PbMg4Si [P4/mmm]; PBEsol; volume: 24 Å³/atom
WP [I41md]; BLYP; volume: 15 Å³/atom; vs observed: WP (Pnma): volume = 14.39 Å³/atom (diffraction)
TaNbN2 [P-6m2]; LDA; volume: 10 Å³/atom
Li2MgIn [Fm-3m]; PBEsol; volume: 18 Å³/atom
Al2ZnS4 [Fd-3m]; PBEsol; volume: 18 Å³/atom; vs observed: volume = 17.88 Å³/atom (diffraction)
AlSb, +0.75% uniaxial strain along [111]; PET-OMat-S (machine-learned potential); volume: 30 Å³/atom; vs observed: unstrained AlSb (F-43m): volume = 28.86 Å³/atom (diffraction)
CaLi3 [Pm-3m]; PBEsol; volume: 27 Å³/atom
CuPtWTi [P4mm]; PBEsol; volume: 15 Å³/atom
Al2TaTi [P4/mmm]; LDA; volume: 16 Å³/atom
Al2BP3 [P3m1], -1.6% biaxial strain in the (0001) plane; PBEsol; volume: 17 Å³/atom
alpha-GeTe [R3m], at 4.5 GPa; r²SCAN; volume: 25 Å³/atom; vs observed: GeTe (Fm-3m) at ambient pressure: volume = 26.81 Å³/atom (diffraction)
anatase TiO2 [I41/amd]; SevenNet-0 (machine-learned potential); volume: 12 Å³/atom; vs observed: volume = 11.17 Å³/atom (diffraction)
Bi2YO4Cl [P4/mmm]; optB88-vdW; volume: 17 Å³/atom; vs observed: volume = 16.46 Å³/atom (diffraction)
C15 Zn2Zr [Fd-3m], -2% uniaxial strain along [001]; r²SCAN; volume: 16 Å³/atom; vs observed: unstrained Zn2Zr (Fd-3m): volume = 16.86 Å³/atom (diffraction)
half-Heusler NiScSb [F-43m], at 5 GPa; PET-OMat-S (machine-learned potential); volume: 18 Å³/atom
Al3S2 [R32]; LDA; volume: 23 Å³/atom
Ga2NP [P-4m2]; LDA; volume: 15 Å³/atom
Lu2VAsO8 [I-4m2]; PBEsol; volume: 13 Å³/atom
Mg2SrN2 [P-3m1], +0.8% biaxial strain in the (0001) plane; PBE; volume: 15 Å³/atom
alpha-Zr, +2% biaxial strain in the (0001) plane; PBE; volume: 24 Å³/atom; vs observed: unstrained Zr (P63/mmc): volume = 23.28 Å³/atom (diffraction)
GaCaGeH [P3m1]; PBEsol; volume: 17 Å³/atom; vs observed: volume = 17.90 Å³/atom (diffraction)
D022 Al3Nb, +2% uniaxial strain along [110]; r²SCAN; volume: 16 Å³/atom
Rb2IBr [P4/mmm]; PBEsol; volume: 45 Å³/atom
Al2GaScN4 [P4mm]; MS2; volume: 9 Å³/atom